Calculated properties

Formula	Symmetry	measured	Theory	B0 [GPa]
YBiThTe2	R3m	-	r²SCAN+D4	25
Ta2Sb	No. 129	-	r2SCAN	59
Li2Ir2Zn3Ga	No. 224	-	r2SCAN	136
Lu3YO6	No. 146	-	r2SCAN	160
Ti4P2N3	No. 194	-	r2SCAN	216
Pb2(BF4)F3	R-3m	-	r²SCAN+rVV10	26
V2MoRu	No. 225	-	r²SCAN+rVV10	265
ZnGeP2	No. 160	ZnGeP2 (I-42d): bulk modulus = 79 GPa (energy-dispersive x-ray diffraction in a diamond anvil cell)	r²SCAN+rVV10	81
FeSi15H14	No. 1	-	r2SCAN	62
Mg3Ge2Te2	P-3m1	-	r²SCAN+rVV10	47
CdTiO3	No. 161	CdTiO3 (phase not stated): bulk modulus = 214 GPa	r2SCAN	150
half-Heusler ZrCoSn	-	-	r2SCAN	120
Rb16PbTi15O40	No. 8	-	r²SCAN+U	63
HfTa3Co2	No. 42	-	r2SCAN	210
Mo5O12	No. 198	-	r²SCAN+U	54
pyrite-type PtO2	-	bulk modulus = 314 GPa	r2SCAN	289
Ba3IrC	No. 47	-	r2SCAN	26
LuScC	No. 166	-	r2SCAN	83
dry ice (CO2)	-	bulk modulus = 6.1 GPa (I)	r2SCAN	8
Mg4Hf3N7	No. 146	-	r2SCAN	192
Cs4Mo4(NSO3)(SO4)7	No. 1	-	r²SCAN+U	27
IrSb2	No. 205	-	r²SCAN+rVV10	138
Ba3LaY8O16	Pmn21	-	r2SCAN	126
KSc9Zr4O2	No. 187	-	r2SCAN	73